First-principles data

Q: What does PBE+D3 give for a sheet of ordered InSe0.5S0.5 (space group R3m) (1L) (remark: doubtful)?
A: The valence band maximum below the vacuum level is 6.15 eV.

Task: estimate the LDA result for ordered Hf0.5Ti0.5Si(010) (space group P21/m) (7.4-Å-thick slab) (remark: doubtful: it includes the strain energy of another functional's geometry).
Answer: surface energy 2.27 J/m^2

Task: estimate the PET-OMat-S (machine-learned potential) result for a sheet of rucklidgeite (Bi2PbTe4) (1L) (remark: doubtful: it includes the strain energy of another functional's geometry).
Answer: heat of formation -0.27 eV per atom

Q: What does PBEsol give for bromine at the sulfur position (next to 3 Mg and 1 Zn) in ordered Mg0.5Cd0.25Zn0.25S (space group R3m) (1 in every 16 substituted) (remark: doubtful)?
A: The substitution energy is 1.51 eV.

Q: What does PBEsol+D3 give for AlGa2PSb2 (space group P3m1)?
A: The electronic density of states near the Fermi level (within about 0.4 eV) is 0.058 states/eV per atom.

Q: What does r2SCAN give for the (001) surface of Fe4B3 (space group C2/c) (11.2 Å film) (remark: doubtful)?
A: The work function φ is 4.50 eV.

Task: estimate the PBEsol result for Cs2TeI6 (cesium tellurium iodide) (space group Fm-3m).
Answer: volume 43.3 Å³ per atom

Task: estimate the revTPSS result for a neutral vacant sulfur site in a sheet of WS2 (tungsten disulfide) (in the sulfur-rich limit, using a cell of 36 atoms) (remark: doubtful: it includes the strain energy of another functional's geometry).
Answer: E_f 3.18 eV

Q: What does PBE give for WTi(010) (space group Cmmm) (11.4-Å-thick slab)?
A: The electronic density of states near the Fermi level (within about 0.2 eV) is 1.450 states/eV per atom.

Task: estimate the PET-OMat-S (machine-learned potential) result for ordered Ta0.25Nb0.75C(11-20) (space group R-3m) (7.9-Å-thick slab).
Answer: surface energy 2.81 J/m^2

Task: estimate the PBEsol result for anti-K2NiF4-type Ca4As2O.
Answer: unit cell dimension a 4.499 Å, c 15.27 Å, D_calc 3.505 g/cm^3, mean nearest-neighbor separation 2.547 Å and smallest interatomic separation 2.250 Å
In experiments on Ca4As2O (I4/mmm), a = 4.537 Å.

Q: What does PW91 give for ordered Mg0.5Zn0.5 (space group Pmma)?
A: The electronic density of states near the Fermi level (within about 0.4 eV) is 0.298 states/eV per atom.

Q: What does WC give for ordered Mg0.6Zn0.4O (space group I4/mmm)?
A: The calculated smallest direct gap is 3.106 eV.

Q: What does RPBE give for phosphorus at the selenium position in PdTeSe (space group P3m1) (dopant: P, 16.7%)?
A: The electronic density of states near the Fermi level (within about 0.4 eV) is 0.430 states/eV per atom.

Task: estimate the PBE result for the (11-20) surface of TaSiC2 (space group P63mc) (4.8 Å film).
Answer: work function φ 4.20 eV

Task: estimate the PBE result for the (100) surface plane of TiSiO4 (titanium orthosilicate) (space group Cmmm) (12.6-Å-thick slab).
Answer: surface energy 0.53 J/m^2

Task: estimate the PBEsol result for a (001) film of YNi (about 11 Å thick, with Al for the outermost Ni).
Answer: mean nearest-neighbor separation 2.624 Å, thickness excluding van der Waals radii 10.03 Å and distance from a substituted site to the nearest host atom in the film 2.422 Å

Task: estimate the PBEsol result for alpha-chromium(111) (8.9-Å-thick slab).
Answer: electronic density of states near the Fermi level (within about 0.2 eV) 0.904 states/eV per atom

Task: estimate the revPBE result for ordered Hf0.25Zr0.75(0001) (space group P63/mmc) (5.1-Å-thick slab) (remark: doubtful: it includes the strain energy of another functional's geometry).
Answer: surface energy 1.50 J/m^2

Q: What does r2SCAN give for ThGeTe(100) (space group I4/mmm) (6.3-Å-thick slab)?
A: The mean nearest-neighbor separation is 3.005 Å, the geometric slab thickness excluding atomic radii is 4.853 Å and the smallest interatomic separation is 2.579 Å.

Task: estimate the optB86b-vdW result for ordered GeS0.5Te0.25Se0.25 (space group Pm).
Answer: harmonic average of the effective mass of holes over crystal directions 0.481 m0

Task: estimate the PBE result for a neutral vacant cesium site in cubic CsO4Cl (supercell of 24 atoms).
Answer: net spin magnetisation per cell 1 μB and largest single-site spin moment (m_max) 0.057 μB

Q: What does PBEsol give for the (001) surface plane of Ni (nickel) (15.8-Å-thick slab)?
A: The DOS(EF) is 1.854 states/eV per atom, the spin polarization near the Fermi level is -82.08 % and the largest single-site spin moment (m_max) is 0.735 μB.

Q: What does PBE give for MnVB2(010) (space group Amm2) (9.0-Å-thick slab) (remark: doubtful)?
A: The work function φ is 4.22 eV.